formula & space group & system & functional & remark & result & measured \\
\hline
AlN & - & sheet, +1.6% uniaxial strain along a shortest lattice vector, other dimensions held & PBE0@PBE & - & IP 6.61 eV & - \\
InLiO & No. 123 & -1.6% biaxial strain in the (110) plane & LDA & - & cell length a 2.935 angstrom; c-axis length 4.352 angstrom; calculated density 6.107 g/cm3; average distance from each atom to its closest neighbor 2.085 angstrom; minimum first-shell coordination distance d_min of Li 2.039 angstrom; longest Li bond length in the first coordination shell 2.110 angstrom & - \\
LaPbGe & No. 187 & - & PET-OMat-S (machine-learned potential) & - & average volume per atom 29.2 Å³/atom & - \\
In₅AlSb₆ & No. 8 & - & PBE & - & average volume per atom 35.3 Å³/atom & - \\
NaLiMn₂S₄ & No. 6 & -1.5% biaxial strain in the (001) plane & MACE-MPA-0 (machine-learned potential) & - & average volume per atom 21.5 Å³/atom & - \\
HgZnSeTe & No. 160 & -1% uniaxial strain along [0001] & Stillinger-Weber (force field) & without LO-TO splitting & highest phonon wavenumber at q = 0 (without LO–TO splitting) 292 1/cm & - \\
Al₂B₂N₃Sb & No. 38 & - & MACE-MPA-0 (machine-learned potential) & doubtful: it relaxed to a cell whose proportions differ from the given one's by over 8% & bulk modulus K 77 GPa & - \\
WSSe & Cm & - & GW (G0W0 from PBE) & - & computed energy band gap 1.24 eV & WSSe (P3m1): optical gap = 1.9 eV (film, 1 layer, 0 K, photoluminescence) \\
MgPbS2 & P4/mmm & - & PET-MAD-S 1.6 (machine-learned potential) & - & modulus of rigidity (Hill average) 34.09 GPa; aggregate Young's modulus Y (VRH) 87.02 GPa; elastic modulus C11 107.5 GPa; elastic modulus C12 58.17 GPa; elastic modulus C13 29.18 GPa; elastic modulus C33 135.5 GPa & - \\
MgZnAl₄Te₈ & No. 216 & - & MACE-MPA-0 (machine-learned potential) & without LO-TO splitting & highest phonon wavenumber at q = 0 (without LO–TO splitting) 295 1/cm & - \\
Sr₂HfSnO₆ & No. 87 & +2% uniaxial strain along [110], other dimensions held & LDA & doubtful & longest O bond length in the first coordination shell 2.077 angstrom & - \\
ScTiC₂ & No. 166 & -1% uniaxial strain along [0001] & PBE & - & average volume per atom 11.4 Å³/atom & - \\
La₅Re₃NiO₁₆ & No. 2 & - & PBE+U & - & net magnetic moment μ 0.00 μ_B/atom & - \\
HgZnSTe & No. 160 & - & HSEsol & - & computed direct band gap 0.559 eV & - \\
CoAgSn₂ & No. 164 & - & MACE-MPA-0 (machine-learned potential) & - & bulk modulus K 75 GPa & - \\
Ta₃SbO₁₀ & No. 6 & +1.5% uniaxial strain along [010] & PBE & - & longest Sb bond length in the first coordination shell 2.159 angstrom; strain averaged over the two transverse directions -0.077 % & - \\
Cr₃Mn₃Zn₂C₂ & No. 99 & - & PBEsol & doubtful & average volume per atom 10.9 Å³/atom & - \\
strontium germanate (SrGeO₃) & No. 155 & - & PW91 & doubtful: it includes the strain energy of another functional's geometry & enthalpy of formation -2.11 eV atom⁻¹ & - \\
MgZn₂O₃ & No. 36 & +2% biaxial strain in the (010) plane, other dimensions held & PBE & doubtful & hole conductivity effective mass (directional harmonic mean) 0.778 m0 & - \\
Nb2CrMnP2 & Pmn21 & +1.5% shear strain between [100] and [010] & PBEsol & - & net magnetic moment μ 0.47 μ_B/atom & - \\
Zr₃Sc & No. 221 & +1.12% shear strain between [110] and [001] & PBE & - & density of states at the Fermi level 1.624 states/eV per atom; energy difference ΔE with respect to the unstrained lattice 0.413 meV per atom; shearing stress 0.521 GPa & - \\
LiFeSnO₄ & No. 119 & - & SevenNet-0 (machine-learned potential) & - & modulus of rigidity (Hill average) 35.74 GPa; aggregate Young's modulus Y (VRH) 96.75 GPa; maximum zone-centre vibrational frequency of the computational cell 658.1 1/cm; ν_VRH 0.354; aggregate compressional wave velocity VP 5.622 km s⁻¹; transverse sound velocity vt of the polycrystalline aggregate 2.675 km s⁻¹ & - \\
NiAgCu₂ & No. 11 & - & PET-MAD-S 1.6 (machine-learned potential) & - & average volume per atom 12.8 Å³/atom & - \\
hexagonal rhenium diboride & - & -1% uniaxial strain along [1-100] & PET-OMat-S (machine-learned potential) & - & average volume per atom 9.1 Å³/atom & unstrained ReB2 (P63/mmc): volume = 9.08 Å³/atom (diffraction) \\
HfZr₂NbO₈ & No. 115 & -3% biaxial strain in the (110) plane & MACE-MPA-0 (machine-learned potential) & - & energy difference ΔE with respect to the unstrained lattice 28.96 meV per atom; average in-plane stress (σxx + σyy)/2 (tensile > 0) -14.22 GPa & - \\
Zn₂Cd₂O₃S & No. 123 & - & PBEsol & - & average volume per atom 13.3 Å³/atom & - \\
Tl2InGaSe4 & I-42m & - & LDA & - & computed direct band gap 0.164 eV & - \\
Sc₃In₂N₅ & No. 139 & - & RPBE & - & enthalpy of formation -0.83 eV atom⁻¹ & - \\
cubic BTO & No. 221 & - & PW91 & - & enthalpy of formation -3.30 eV atom⁻¹ & BaTiO3 (α): formation enthalpy = -1651.8 kJ/mol (298 K) \\
GaVS₂Se₂ & No. 115 & -1.5% biaxial strain in the (001) plane & LDA & - & electronic density of states near the Fermi level (within about 0.2 eV) 0.480 states/eV per atom; electron spin polarization in an energy window around EF 61.70 %; maximum site-projected spin moment 1.240 μ_B & - \\
Cd₃STe₂ & No. 8 & at 2 GPa & r2SCAN & - & longest S bond length in the first coordination shell 2.592 angstrom; ΔV/V0 -3.947 % & - \\
bismuth oxytelluride (Bi₂O₂Te) & No. 139 & - & revTPSS & doubtful: it includes the strain energy of another functional's geometry & enthalpy of formation -1.01 eV atom⁻¹ & - \\